MgYAlSi2 (space group P3m1); HSE03; lowest zone-center optical phonon frequency (negative if imaginary) 154.8 cm⁻¹
Na2CdSnCl6 (space group R3); PBEsol; computed lowest direct bandgap 2.960 eV
Ni2AuSn (space group Fm-3m); HSE06; average volume per atom 14.4 A^3/atom
Mg2PdO4 (space group Cmmm); r2SCAN+D3(BJ); lowest zone-center optical phonon frequency (negative if imaginary) 170.9 cm⁻¹; average ε∞ 4.643; n∞ (orientational average) 2.155
Ba4AsSe2F (space group P2/m); HSE06; lowest zone-center optical phonon frequency (negative if imaginary) -79.55 cm⁻¹
CdHgZn2Se4 (space group P-42m); HSE06; a 5.901 Å; c lattice constant 5.981 Å; density 6.056 g/cc; ⟨dNN⟩ 2.529 Å; average nearest-neighbor distance around Se (CN = 4) 2.569 Å
In3Al2Sb5 (space group I-4m2); PBEsol+D3(BJ); computed bandgap energy 0.47 eV
ZrCl4 (space group I-42m); HISS; computed lowest direct bandgap 6.616 eV
Ti4CO (space group P2/m), on the lattice of Zr4CO; PBEsol; ⟨dNN⟩ 2.153 Å; average nearest-neighbor distance at the 3-coordinate Ti site 2.188 Å
PbMgSnS3 (space group P3m1); PBEsol; formation energy from the elements -0.79 eV per atom
Na5H4F (space group R-3m); HSE06; computed lowest direct bandgap 5.408 eV
HfMoSi2C4 (space group P3m1), biaxial ε∥ = +1%, (0001) plane; SOGGA11; computed bandgap energy 0.00 eV
Mg2YAs2 (space group P-3m1); PET-OMat-S (machine-learned potential); Hill shear modulus 31.73 GPa; polycrystalline Young's modulus (Hill) 81.89 GPa; elastic tensor component C11 102.5 GPa; elastic tensor component C12 45.07 GPa; elastic tensor component C13 48.67 GPa; elastic tensor component C33 96.07 GPa
In2Ga3NAs4 (space group R3m), biaxial ε∥ = +3%, (0001) plane; SOGGA; average volume per atom 22.9 A^3/atom
Be2PdO4 (space group Cmmm); r²SCAN; lowest zone-center optical phonon frequency (negative if imaginary) -408.4 cm⁻¹; average ε∞ 5.448; n∞ (orientational average) 2.334
Li4HfS4 (space group I-42m); PBEsol (remark: without LO-TO splitting); maximum zone-center phonon frequency (no LO-TO splitting) 449 cm⁻¹
Li4AgCl5 (space group R3m), +2% uniaxial strain along [1-100], other dimensions held; r²SCAN (remark: without LO-TO splitting); maximum zone-center phonon frequency (no LO-TO splitting) 418 cm⁻¹
tetragonal LaVO4; r²SCAN; a 7.462 Å; c lattice constant 6.549 Å; density 4.623 g/cc; ⟨dNN⟩ 1.841 Å; minimum V–neighbor distance d_min 1.716 Å; vs experiment: a = 7.458, c = 6.542 Å (X-ray diffraction)
Au4In2Sn3BiSb2 (space group I-42m); HSE06; average volume per atom 25.7 A^3/atom
Mg2Y (space group Fd-3m); PBEsol; lowest zone-center optical phonon frequency (negative if imaginary) 90.91 cm⁻¹
Ga2SiTe (space group I-42d); PET-OMAD-S+D3(BJ) (machine-learned potential); formation energy from the elements -0.08 eV per atom
Li4GaBr5 (space group I4/m); HSE06 (remark: without LO-TO splitting); maximum zone-center phonon frequency (no LO-TO splitting) 278 cm⁻¹
BN (space group F-43m), +1% biaxial strain in the (111) plane; DD-RSH-CAM; computed bandgap energy 6.62 eV; vs experiment: unstrained BN (zinc blende, F-43m): band gap = 6.36 eV (8 K, luminescence excitation spectroscopy)
Ba2Au4ZnGaIn2 (space group C222); HSE12s; computed bandgap energy 0.00 eV
YFe2Ga2C (space group P4/mmm); HSE06; N(E) within ~0.2 eV of EF 0.272 states/eV per atom; Hill shear modulus 119.5 GPa; polycrystalline Young's modulus (Hill) 289.4 GPa; elastic tensor component C11 359.2 GPa; elastic tensor component C12 124.0 GPa; elastic tensor component C13 84.08 GPa
In3N2P (space group P3m1), +3% strain applied along the [11-20] axis; r²SCAN (remark: without LO-TO splitting); maximum zone-center phonon frequency (no LO-TO splitting) 546 cm⁻¹
Ba2AgAu (space group P3m1); WC; average volume per atom 39.0 A^3/atom
Co2AuCu (space group P4/mmm); HSE06; formation energy from the elements -0.08 eV per atom
Y5LiS8 (space group I-4); PBEsol; harmonic mean of the directional hole effective masses 0.592 m0; Hill shear modulus 44.65 GPa; polycrystalline Young's modulus (Hill) 112.8 GPa; elastic tensor component C11 152.1 GPa; elastic tensor component C12 37.22 GPa; elastic tensor component C13 44.55 GPa
Al2B (space group P-3m1); PBEsol; formation energy from the elements -0.01 eV per atom
ZrNi2P2 (space group P-3m1); HSE06; computed bandgap energy 0.00 eV
LaCu2Sn3 (space group P6/mmm); MACE-MPA-0 (machine-learned potential); elastic tensor component C44 7.46 GPa; VRH Poisson's ratio 0.402